First-principles data

[GGA-PBE] T′-phase Pr₂CuO₄, 10 GPa: ΔV/V = -6.135 %
[PBE+D3(BJ)] wurtzite GaN (P63mc): calculated smallest valence-to-conduction band gap at the same k-point = 1.964 eV [experimental value: band gap 3.39 eV (300 K)]
[r2SCAN+rVV10] cubic CuCd (No. 221): density of states within about 0.2 eV of the Fermi energy = 0.245 states/eV per atom
[MEAM (force field)] hexagonal Fe₂CoNi (No. 187), (112̄0) biaxial strain, ε = +2%: average volume per atom = 12 A^3/atom
[r²SCAN] monoclinic Ga₆AsSb₅ (No. 8): theoretical density = 5.487 g cm⁻³, average nearest-neighbor distance = 2.589 Å, cell length a = 18.61 Å, cell parameter along the b axis = 4.291 Å, lattice constant c = 8.582 Å, ∠(a, c) of the conventional cell = 103.3 °
[revPBE] tetragonal MoWO₅ (No. 107): density of states within about 0.2 eV of the Fermi energy = 0.389 states/eV per atom
[HSE06@PBE] GeSi5 (P3m1), -1% biaxial strain in the (0001) plane: calculated smallest valence-to-conduction band gap at the same k-point = 1.535 eV
[r²SCAN] cubic LuTlNi₆O₈ (No. 200): max. atomic spin moment m_s = 1.050 Bohr magnetons
[GGA-PBEsol] orthorhombic Ta₂O₅ (No. 65): static k value = 124 [experimental value: Ta2O5 (amorphous): static permittivity 25]
[PW91] cubic Cu₂NiSn (No. 216): density of states within about 0.2 eV of the Fermi energy = 0.371 states/eV per atom, Fermi velocity averaged over the Fermi surface = 8.675 10⁵ m/s
[GGA-PBE] rhombohedral LaYAlGaO₆ (No. 146), (0001) biaxial strain, ε = -1.5%: average volume per atom = 11 A^3/atom
[SevenNet-l3i5 (machine-learned potential)] rhombohedral Mn₂Fe₄HgGe (No. 166) (remark: not the ground state; doubtful: it relaxed to a cell whose proportions differ from the given one's by over 8%): Voigt–Reuss–Hill shear modulus = 34.96 GPa, E_VRH = 97.78 GPa, C11 = 324.4 GPa, C12 = 232.3 GPa, C13 = 146.2 GPa, C33 = 123.2 GPa
[GW (G0W0@PBE)] trigonal Y₃AlN₄ (No. 156): calculated E_g = 2.4 eV
[PW91] trigonal YLuAl₂O₆ (No. 164): calculated smallest valence-to-conduction band gap at the same k-point = 3.881 eV
[GGA-PBE] rhombohedral ordered Ge₁.₅Si₁.₅N₄ (No. 166), (0001) biaxial strain, ε = +1%: calculated smallest valence-to-conduction band gap at the same k-point = 1.649 eV
[GGA-PBE] trigonal ordered Cs₀.₅Na₀.₅I (No. 164), in the CsInI₂ lattice (remark: without LO-TO splitting): maximum zone-center phonon frequency (no LO-TO splitting) = 119 cm-1
[r²SCAN] tetragonal Sr₂GaSbO₆ (No. 123): ΔE_f = -2.4 eV/atom
[r²SCAN] orthorhombic ZrW₂VSi₄ (No. 25), 4 GPa: cell length a = 3.145 Å, cell parameter along the b axis = 7.639 Å, lattice constant c = 4.958 Å, theoretical density = 8.674 g cm⁻³, average nearest-neighbor distance = 2.517 Å, average V-site bond length (12 nearest neighbors) = 2.749 Å
[rVV10] hexagonal GaP (No. 194): lowest optical phonon frequency at Γ (imaginary shown as negative) = -128.7 cm-1
[WC] hexagonal ordered Ge₀.₅Sn₀.₅O₂ (No. 173): harmonic mean of the directional hole effective masses = 3.297 m₀
[GGA-PBE] WMoO6 (P21), -1.5% uniaxial strain along [010]: strain energy = 0.263 meV/atom, uniaxial tensile stress (negative in compression) = 0.173 GPa
[GGA-PBE] W2MoS6, sheet, +1% biaxial strain in its plane: harmonic mean of the directional hole effective masses = 1.900 m₀, strain energy = 3.185 meV/atom, average in-plane stress σ_2D (+ tensile, − compressive) = 1.704 N/m
[GGA-PBE] hexagonal Li₂AuAgZn₂ (No. 187): density of states within about 0.2 eV of the Fermi energy = 0.326 states/eV per atom
[GGA-PBE] orthorhombic Fe₃CoPt₃Ni₅ (No. 25), (001)-plane biaxial strain: +3%, cell clamped out of plane: density of states within about 0.4 eV of the Fermi energy = 0.837 states/eV per atom, spin polarisation in the vicinity of the Fermi level = -56.56 %, max. atomic spin moment m_s = 3.121 Bohr magnetons
[GGA-PBEsol] trigonal Cu₂Al₃ (No. 164): density of states within about 0.2 eV of the Fermi energy = 0.260 states/eV per atom
[LDA] cubic ordered GaSb₀.₇₅As₀.₂₅ (No. 215), [001] axis strained uniaxially by -2%: density of states within about 0.2 eV of the Fermi energy = 0.022 states/eV per atom, strain energy = 2.116 meV/atom, uniaxial tensile stress (negative in compression) = -1.282 GPa
[GGA-PBEsol] monoclinic Ta₃SbO₁₀ (No. 6): calculated smallest valence-to-conduction band gap at the same k-point = 1.696 eV
[GGA-PBE] monoclinic Nb₃TiC₂ (No. 8): calculated E_g = 0.0 eV
[PET-MAD-S 1.6 (machine-learned potential)] 10H-ZnS (No. 186), [0001] axis strained uniaxially by +3%: average volume per atom = 20 A^3/atom [experimental value: unstrained ZnS (10-layer polytype, P63mc): volume 19.76 Å³/atom (diffraction)]
[SCAN] cubic PdMn (No. 221), in the HgMn lattice: density of states within about 0.4 eV of the Fermi energy = 0.481 states/eV per atom, max. atomic spin moment m_s = 4.205 Bohr magnetons [experimental value: unstrained PdMn (CuAuI type, P4/mmm): ordered moment 4.4 μB (for Mn, 298 K, neutron diffraction)]
[LDA] tetragonal ordered K₀.₅Na₁.₅Ga₃ (No. 107), 3 GPa: average volume per atom = 21 A^3/atom
[r²SCAN] cubic LiZnAuSn (No. 216), 6 GPa: average volume per atom = 16 A^3/atom